Calculated properties

| Compound | Symmetry | Method | Remark | ΔH_f [eV/atom] | experimental value |
|---|---|---|---|---|---|
| La3GeN2 | I4/mmm | HSE | doubtful: it includes the strain energy of another functional's geometry | -1.1 | - |
| KHTeO3 | P-1 | GGA-PBEsol | - | -1.4 | - |
| AlV2C | R3m | GGA-PBEsol | - | -0.5 | AlV2C (P63/mmc): formation enthalpy -188.3 kJ/mol (298 K, from measured equilibrium temperature) |
| VAgLiF6 | P312 | OFR2 | doubtful: it includes the strain energy of another functional's geometry | -2.5 | - |